First-principles data

Task: estimate the DFT (PBEsol) result for tetragonal KRbLiHgF$_6$ [P4$_2$/mmc].
Answer: electronic DOS in a window of about ±0.4 eV centered on the Fermi energy 0.450 states/eV per atom and configurational energy (F$\bar{4}$3m ordering taken as zero) -0.888 meV atom⁻¹

Task: estimate the AM05 result for triclinic Sr$_2$S$_3$ [P$\bar{1}$].
Answer: formation enthalpy -1.53 eV atom⁻¹

Task: estimate the SevenNet-0 (machine-learned potential) result for rhombohedral LiOsBi$_2$O$_6$ [R3] (remark: without LO-TO splitting).
Answer: maximum zone-center phonon frequency (no LO-TO splitting) 597 cm-1

Q: What does v2-sregTM give for Cs2RhCl2Br4 [I4/mmm]?
A: The magnetization M is 0.11 μ_B/atom.

Q: What does PET-OMAD-S (machine-learned potential) give for monoclinic AuAg$_2$Sn$_4$ [C2/m]?
A: The V/N is 22.6 A^3/atom.

Task: estimate the r²SCAN+rVV10 result for monoclinic PbS$_2$O$_8$ [C2/m].
Answer: median energy of optical transitions 6.436 eV

Task: estimate the r2SCAN meta-GGA result for tetragonal Eu$_2$STe [P4/mmm].
Answer: mean Fermi velocity ⟨v$_F$⟩ 0.444 10⁵ m/s, degree of spin polarisation around E$_F$ 99.02 % and max. atomic spin moment m$_s$ 6.551 μ_B

Task: estimate the r²SCAN+D3(BJ) result for gray As (+2.4% biaxial strain in the (0001) plane, other dimensions held).
Answer: wavenumber of the lowest-lying optical phonon at the Brillouin zone centre (negative if imaginary) 172.6 cm-1

Q: What does HSE06+D3 give for monoclinic C$_2$H$_5$F$_6$N$_2$As [P2$_1$/c]?
A: The V/N is 10.5 A^3/atom.

Q: What does vdW-DF3-opt1 give for V2GaC [P63/mmc]?
A: The electronic DOS in a window of about ±0.2 eV centered on the Fermi energy is 0.577 states/eV per atom.

Q: What does PET-OMat-S (machine-learned potential) give for hexagonal TiCr$_2$AlC$_2$ [P6$_3$/mmc]?
A: The V/N is 11.0 A^3/atom.

Task: estimate the HSE06 hybrid DFT result for monoclinic Ba$_2$Zn$_2$Ge [C2/c] (remark: doubtful).
Answer: electronic DOS in a window of about ±0.2 eV centered on the Fermi energy 0.570 states/eV per atom

Q: What does r2SCAN meta-GGA give for monoclinic AgCNS (-0.5% biaxial strain in the (100) plane)?
A: The a-axis length is 8.729 Å, the b is 8.053 Å, the lattice parameter c is 8.110 Å, the ρ$_{calc}$ is 3.877 g/cm³, the ⟨d$_{NN}$⟩ is 1.526 Å and the shortest Ag–X distance (X in the first shell) is 2.125 Å.
As measured, AgCNS (C2/c) has a = 8.774, b = 7.972, c = 8.182 Å (X-ray diffraction, on the paper's own axes). As measured, unstrained AgCNS (C2/c) has a density of 3.746 g/cm³.

Q: What does rVV10 give for cubic C$_4$H$_6$AuF$_6$N$_2$P [Pa$\bar{3}$] (+1% uniaxial strain along [110]) (remark: doubtful: the cells may differ in a second way, such as a distortion that only some of them made, so their differences needn't come from the stated change)?
A: The computed bandgap energy is 4.41 eV.

Task: estimate the HSE06 hybrid DFT result for trigonal PbMgSnS$_3$ [P3m1] (remark: doubtful: it includes the strain energy of another functional's geometry).
Answer: formation enthalpy -0.75 eV atom⁻¹

Task: estimate the LAK result for orthorhombic RuCu$_3$Al$_8$ [C222].
Answer: electronic DOS in a window of about ±0.4 eV centered on the Fermi energy 0.367 states/eV per atom

Q: What does revTPSS give for WTi3CN2 [#44]?
A: The computed bandgap energy is 0.00 eV.

Q: What does DFT (PBEsol) give for monoclinic Ti$_2$Nb$_4$Ni$_9$ [Cm]?
A: The V/N is 12.9 A^3/atom.

Task: estimate the r2SCAN meta-GGA result for tetragonal UCd [P4/mmm].
Answer: electronic DOS in a window of about ±0.2 eV centered on the Fermi energy 1.361 states/eV per atom, mean Fermi velocity ⟨v$_F$⟩ 3.595 10⁵ m/s, degree of spin polarisation around E$_F$ 36.15 % and max. atomic spin moment m$_s$ 1.972 μ_B

Q: What does optB88-vdW give for orthorhombic Zr$_3$Ir$_2$Cu [Cmmm]?
A: The formation enthalpy is -0.67 eV atom⁻¹.

Task: estimate the PET-OMat-S (machine-learned potential) result for cubic Ru$_2$NiAl [Fm$\bar{3}$m] (-1% biaxial strain in the (001) plane).
Answer: V/N 12.9 A^3/atom

Q: What does r2SCAN meta-GGA give for ZrOsCoGa [F-43m] (on the lattice of ZrFeCoGa)?
A: The magnetization M is 0.00 μ_B/atom.

Task: estimate the MS1 result for rhombohedral Sn$_4$TeS$_7$ [R3m] (on the lattice of Mo4TeS7).
Answer: electronic DOS in a window of about ±0.4 eV centered on the Fermi energy 0.371 states/eV per atom

Task: estimate the r2SCAN meta-GGA result for IrNi2Ge4 [R-3m].
Answer: electronic DOS in a window of about ±0.2 eV centered on the Fermi energy 0.325 states/eV per atom